La₂YLuPSbBi₂ (Pm)
functional: r2SCAN+SOC
formation enthalpy: -1.31 eV/atom

ordered Mg₀.₂Zn₀.₈Se (R3m)
functional: PET-OMAD-S+D3(BJ) (machine-learned potential)
Voigt–Reuss–Hill shear modulus: 23.46 GPa
Young's modulus (Voigt–Reuss–Hill average): 62.63 GPa
second-order elastic constant C11: 102.0 GPa
second-order elastic constant C12: 46.55 GPa
second-order elastic constant C13: 39.90 GPa
second-order elastic constant C33: 111.6 GPa

Ga₃RuCaLi (R3m), -1.5% (0001) biaxial strain
functional: PET-OMAD-S (machine-learned potential)
remark: without LO-TO splitting
maximum zone-center phonon frequency (no LO-TO splitting): 341 1/cm

wurtzite ZnTe (P6₃mc), -2.4% (101̄0) biaxial strain
functional: hybrid DFT (HSE06)
computed minimum direct band gap: 2.220 eV
measured: ZnTe (P63mc): band gap = 2.3 eV (nanostructure, micro-photoluminescence of single nanowires at room temperature)

ZrSr₄Ba₂O₈ (I4/mmm)
functional: r2SCAN+D3(BJ)
electron effective mass m*: 0.58 m_e

KCsTe (F4̄3m)
functional: MACE-MPA-0+D3(BJ) (machine-learned potential)
volume: 50.8 Å³ per atom

Ga₄ZrSc (F4̄3m)
functional: DFT (PBEsol)
formation enthalpy: -0.56 eV/atom

AlV (Cmmm)
functional: DFT (LDA)
D(E) averaged from about 0.4 eV below to about 0.4 eV above E_F: 0.735 states/eV per atom

GaB2Sb3 (P3m1)
functional: DFT (PBEsol)
lowest optical phonon frequency at Γ (imaginary shown as negative): 48.60 1/cm

Hf2TaV3N6 (R32)
functional: SevenNet-l3i5 (machine-learned potential)
Voigt–Reuss–Hill shear modulus: 113.6 GPa
Young's modulus (Voigt–Reuss–Hill average): 299.0 GPa
second-order elastic constant C11: 401.0 GPa
second-order elastic constant C12: 180.3 GPa
second-order elastic constant C13: 184.7 GPa
second-order elastic constant C33: 566.7 GPa

ordered SrS₀.₂₅Se₀.₇₅ (Cmmm)
functional: DFT (r2SCAN)
computed band-gap energy: 2.69 eV

Ir₂Sc₃YMg₄ (Amm2)
functional: PET-OMAD-S (machine-learned potential)
lowest optical phonon frequency at Γ (imaginary shown as negative): 97.53 1/cm

Al₄Pt₃Co (R3)
functional: DFT (r2SCAN)
remark: without LO-TO splitting
maximum zone-center phonon frequency (no LO-TO splitting): 372 1/cm

AlCo₂Si (P4/mmm)
functional: GAM
lowest optical phonon frequency at Γ (imaginary shown as negative): 193.4 1/cm

GaNi₂Co (P4/mmm)
functional: MACE-MPA-0 (machine-learned potential)
formation enthalpy: -0.19 eV/atom

tetragonal perovskite HfSrO₃, +3% (100) biaxial strain
functional: DFT (PBEsol)
lowest optical phonon frequency at Γ (imaginary shown as negative): -65.57 1/cm
mean high-frequency relative permittivity: 4.495
polarization-averaged long-wavelength refractive index: 2.120

YLaMg₄ (F4̄3m), -4.5% (110) biaxial strain
functional: PET-MAD-S 1.6 (machine-learned potential)
strain energy: 28.19 meV atom⁻¹
⟨σ_∥⟩ (tension positive): -3.812 GPa

B₃GaP₄ (P3m1)
functional: hybrid DFT (HSE06)
remark: doubtful
computed minimum direct band gap: 1.496 eV

TiMgN₂ (R3̄m), +3% (0001) biaxial strain
functional: hybrid DFT (HSE06)
computed minimum direct band gap: 2.501 eV
strain energy: 29.39 meV atom⁻¹
⟨σ_∥⟩ (tension positive): 16.05 GPa

2H-YCuO2 (P63/mmc), +1.6% biaxial strain in the (10-10) plane
functional: DFT (PBEsol)
lowest optical phonon frequency at Γ (imaginary shown as negative): 42.29 1/cm
isotropic average of the lattice thermal conductivity tensor at 300 K: 18.60 W/m·K
lattice thermal conductivity perpendicular to the c axis at 300 K: 15.41 W/m·K
c-axis κ_lat at 300 K: 24.99 W/m·K
Tr(κ_L)/3 at 300 K with zero isotopic mass variance: 18.90 W/m·K

CoIrGeSi (Pmn2₁)
functional: HISS+SOC
volume: 13.1 Å³ per atom

HfZr2B6 (P6/mmm)
functional: DFT (r2SCAN)
ρ(300 K): 5.2 μΩ cm

AlAgSc₂ (P4/mmm), cell parameters taken from Sc₂CuAl
functional: hybrid DFT (HSE06)
remark: without LO-TO splitting
maximum zone-center phonon frequency (no LO-TO splitting): 307 1/cm

ZrNa₂F₆ (P6̄2m)
functional: BLYP
computed band-gap energy: 6.49 eV